Computed values

Compound; Symmetry; Case; Functional; Remark; Result; expt.
BiSn3InAg3; Pmm2; at 4.5 GPa; SCAN+rVV10; -; density of states within about 0.2 eV of the Fermi level 0.330 states/eV per atom; -
Al3RhTi2; Cmmm; -; DFT-PBEsol; -; density of states within about 0.2 eV of the Fermi level 0.765 states/eV per atom; -
Mg2Cd4SeTe5; Cm; -; DFT (LDA); -; volume 32.2 Å³/atom; -
In2SbAsS6Se2; P1; -; TPSSh; -; calculated smallest direct gap 2.728 eV; -
H4MnO2F2; C2/m; in the H4CuO2F2 lattice; r2SCAN+rVV10; -; net magnetic moment 0.56 μB/atom; -
bcc ruthenium metal; -; -; MS2; -; volume 13.8 Å³/atom; Ru (P63/mmc): volume = 13.55 Å³/atom (diffraction)
AgSbGa2S5; -; two-dimensional crystal, strained -1% along both in-plane axes; DFT-r2SCAN; doubtful; work function 3.78 eV; -
germanium; -; -; DFT-r2SCAN; -; volume 22.9 Å³/atom; volume = 22.63 Å³/atom (diffraction)
Sn3Mg4S7; Imm2; -; GW (G0W0 from r2SCAN); -; calculated smallest direct gap 1.126 eV; -
C8O4Te2; Pnnm; -; HSE06+D3; -; calculated smallest direct gap 1.630 eV; -
Magnéli phase Ti9O17; -; -1% (010) biaxial strain; DFT-r2SCAN; -; calculated band gap 0.00 eV; -
Au3Li2Gd; P4/mmm; -; DFT (LDA); -; "density of states within about 0.2 eV of the Fermi level 0.531 states/eV per atom; spin polarisation near the Fermi level -14.12 %; largest spin moment on one atom 6.934 μB"; -
GeSi5; P2/c; +1% biaxial strain in the (001) plane; GFN1-xTB (tight binding); -; "hole mass (harmonic mean over directions) 0.283 m_e; energy relative to the unstrained cell 1.731 meV/atom; mean in-plane stress, positive in tension 1.223 GPa"; -
MoSr3O6; C2/m; at 20 GPa; CAM-B3LYP; -; calculated band gap 6.97 eV; -
Al3Ni4W; I4/mmm; -; DFT (LDA); -; density of states within about 0.2 eV of the Fermi level 0.528 states/eV per atom; -
Mo5W2Ta; P4/mmm; -; PET-OMat-S (machine-learned potential); -; volume 16.1 Å³/atom; -